{"formula": "PtRhCo2", "sg": "R-3m", "xc": "PBEsol", "formation energy [eV/atom]": 0.04}
{"formula": "trigonal ZrSi3C4", "sg": "P3m1, No. 156", "xc": "LDA", "electron effective mass [m_e]": 0.21}
{"formula": "tetragonal BaPd2CSe", "sg": "P4mm, No. 99", "xc": "PET-MAD-S 1.6 (machine-learned potential)", "formation energy [eV/atom]": -0.27}
{"formula": "trigonal Zn2STe", "sg": "P3m1, No. 156", "case": "under biaxial strain of -0.75% in the (11-20) plane", "xc": "PBEsol", "volume [Å³/atom]": 23.3}
{"formula": "Al3As2Sb", "sg": "Imm2", "case": "-1% biaxial strain in the (001) plane", "xc": "r2SCAN+D3(BJ)", "volume [Å³/atom]": 24.3}
{"formula": "CoMn", "sg": "R-3m", "xc": "r2SCAN+rVV10", "remark": "doubtful", "density of states within about 0.2 eV of the Fermi level [states/eV per atom]": 1.639, "mean Fermi velocity [10⁵ m/s]": 3.239}
{"formula": "Bi3Sb5", "sg": "R3m", "xc": "MACE-MPA-0 (machine-learned potential)", "shear modulus (Hill average) [GPa]": 12.74, "Young's modulus (Hill average) [GPa]": 33.90, "elastic constant C11 [GPa]": 63.11, "elastic constant C12 [GPa]": 23.60, "elastic constant C13 [GPa]": 26.52, "elastic constant C33 [GPa]": 34.19}
{"formula": "cubic PdCd3", "sg": "Pm-3m, No. 221", "case": "under uniaxial strain of +3% in the [001] direction", "xc": "PW91", "density of states within about 0.2 eV of the Fermi level [states/eV per atom]": 0.317, "mean Fermi velocity [10⁵ m/s]": 11.52, "energy relative to the unstrained cell [meV/atom]": 1.718, "uniaxial stress, positive in tension [GPa]": 1.022}
{"formula": "orthorhombic IrCu", "sg": "Cmmm, No. 65", "case": "using the CoCu cell parameters", "xc": "PBEsol", "mean distance to the nearest neighbour [Å]": 2.409, "mean distance from the Ir site to its 14 nearest neighbours [Å]": 2.598}
{"formula": "hexagonal WSeTe", "sg": "P-6m2, No. 187", "case": "under biaxial strain of +0.75% in the (0001) plane", "xc": "PBE+D3(BJ)", "remark": "without LO-TO splitting", "highest zone-center phonon [cm-1]": 290}
{"formula": "orthorhombic Ru11Co", "sg": "Pmm2, No. 25", "xc": "LAK", "magnetic moment [μB/atom]": 0.15}
{"formula": "monoclinic Zn3S2Se", "sg": "Cc, No. 9", "case": "under uniaxial strain of -2.4% in the [100] direction", "xc": "PET-OMat-S (machine-learned potential)", "energy relative to the unstrained cell [meV/atom]": 3.246, "uniaxial stress, positive in tension [GPa]": -2.016}
{"formula": "trigonal Fe3CoPtNi", "sg": "P3m1, No. 156", "case": "under biaxial strain of -0.75% in the (0001) plane", "xc": "LDA", "remark": "doubtful", "spin polarisation near the Fermi level [%]": 19.98}
{"formula": "tetragonal Cs2NaBiCl6", "sg": "P4/mmm, No. 123", "case": "at a pressure of 8 GPa", "xc": "PET-OMat-S (machine-learned potential)", "volume [Å³/atom]": 26.7, "measured": "Cs2NaBiCl6 (Fm-3m) at ambient pressure: volume = 31.87 Å³/atom (298 K, diffraction)"}
{"formula": "orthorhombic LaSbN2I2", "sg": "Pmm2, No. 25", "case": "at a pressure of 1 GPa", "xc": "PBE+D3(BJ)", "longest distance from Sb to its first shell of neighbours [Å]": 2.208, "change in volume [%]": -3.166}
{"formula": "MnFeB8", "sg": "P2/m", "xc": "revPBE", "remark": "doubtful", "density of states within about 0.2 eV of the Fermi level [states/eV per atom]": 0.195, "spin polarisation near the Fermi level [%]": -10.77}
{"formula": "D022 VPt3", "sg": "I4/mmm", "case": "-1% uniaxial strain along [110]", "xc": "PET-OMat-S (machine-learned potential)", "energy relative to the unstrained cell [meV/atom]": 1.410, "uniaxial stress, positive in tension [GPa]": -3.118}
{"formula": "orthorhombic ScCuZn", "sg": "Cmcm, No. 63", "xc": "PBEsol", "volume [Å³/atom]": 15.7}
{"formula": "monoclinic ZrGeSi2O8", "sg": "C2, No. 5", "case": "-4.5% biaxial strain parallel to (100), zero out-of-plane strain", "xc": "PBEsol", "energy relative to the unstrained cell [meV/atom]": 6.357, "mean in-plane stress, positive in tension [GPa]": -1.174}
{"formula": "NbP", "sg": "I41md", "case": "-1% uniaxial strain along [110]", "xc": "PBEsol", "mean transverse strain [%]": 0.271}
{"formula": "Dy2CF2", "sg": "P-3m1", "xc": "SevenNet-l3i5 (machine-learned potential)", "elastic constant C44 [GPa]": 49.83, "Poisson's ratio (Hill average)": 0.304, "longitudinal speed of sound in a polycrystal [km/s]": 4.598, "transverse speed of sound in a polycrystal [km/s]": 2.440, "elastic Debye temperature [K]": 329.5}
{"formula": "rhombohedral Sn2SSe", "sg": "R-3m, No. 166", "xc": "PET-MAD-S 1.6 (machine-learned potential)", "volume [Å³/atom]": 26.0}
{"formula": "cubic ZrTa", "sg": "Pm-3m, No. 221", "xc": "PET-OMat-S (machine-learned potential)", "bulk modulus [GPa]": 116}
{"formula": "orthorhombic Fe4PbMn3O12", "sg": "Immm, No. 71", "xc": "PBE+U", "magnetic moment [μB/atom]": 0.16}